We ran r2SCAN+rVV10 on monoclinic Ge₃Bi₁₀Se₂Te₂₁ in No. 8 (intermediate pair) and found that its interaction energy of the pair (negative for attraction) is -0.356 eV.
When the (001) surface of TiV5W6 in Immm (19.5 Å film) is calculated with GGA-PBEsol, the work function is 4.91 eV.
We ran r2SCAN meta-GGA on a (0 0 1) slab of orthorhombic NbPtAu in No. 63 (6.9-Å-thick slab) and found that its density of states within about 0.2 eV of the Fermi level is 1.140 states/eV per atom.
When a (0001) slab of rhombohedral PdNi₂Sn₄ in No. 166 (8.9-Å-thick slab) is calculated with GGA-PBEsol, the surface energy is 0.96 J/m2.
When Sc6RuSe2 in P-62m is calculated with GGA-PBEsol, the density of states within about 0.4 eV of the Fermi level is 0.967 states/eV per atom.
When orthorhombic Li₄SnO₄ in No. 63 is calculated with GGA-PBEsol, the energy of formation is -1.93 eV/atom.
We ran PET-OMAD-S (machine-learned potential) on the point defect Va_Zn⁰ (site 3 of 3) in orthorhombic Rh₃Zn₂Al in No. 65 (36-atom simulation cell, with respect to the elemental phases) and found that its defect formation energy is 2.78 eV.
When L21 MnRu₂Sn is calculated with r2SCAN meta-GGA (remark: not the ground state), the energy of formation is -0.20 eV/atom.
In experiments on undoped ZnP2 (beta, monoclinic, P21/c), the band gap is 1.6 eV (exciton optical spectroscopy). When the point defect Al_Zn (site 1 of 2) in β-zinc diphosphide (site fraction 1/8) is calculated with HSE06 hybrid DFT, the calculated widest gap near the Fermi level is 1.273 eV and the calculated gap between filled and empty levels is 0.000 eV.
As measured, undoped BiTaO4 (P-1) has a band gap of 3.06 eV (powder, UV-vis diffuse reflectance). We ran HSE06 hybrid DFT on the point defect Rh_Ta (site 1 of 2) in triclinic bismuth orthotantalate (BiTaO₄) in No. 2 (site fraction 1/4) and found that its calculated widest gap near the Fermi level is 1.430 eV, its calculated gap between filled and empty levels is 0.861 eV, its net spin moment of the cell is 2 μB and its largest spin moment on one atom is 0.763 μB.
When a (11-20) slab of trigonal MgCd₃STe₃ in No. 156 (8.9-Å-thick slab) is calculated with r2SCAN meta-GGA, the surface energy is 0.22 J/m2.
When the point defect W_Ir (site 1 of 2) in orthorhombic TaIr in No. 51 (site fraction 1/12) is calculated with HSE06 hybrid DFT, the substitution energy is 1.95 eV.
We ran r2SCAN+rVV10 on the point defect C_Si in hexagonal pentatitanium trisilicide (site fraction 1/12) and found that its substitution energy is 1.85 eV.
When a (1 1 1) slab of cubic Ba₂OsH₆ in No. 225 (13.8-Å-thick slab) is calculated with vdW-DF2, the surface energy is 0.52 J/m2.
When a (11-20) slab of rhombohedral LaYSeS in No. 160 (4.0-Å-thick slab) is calculated with GGA-PBEsol, the work function is 2.69 eV.
When the point defect Va_Mg⁰ (site 1 of 2) in monoclinic Mg₂Zn₄S₅Se in No. 8 (36-atom supercell) is calculated with HISS (remark: doubtful), the net spin moment of the cell is 2 μB.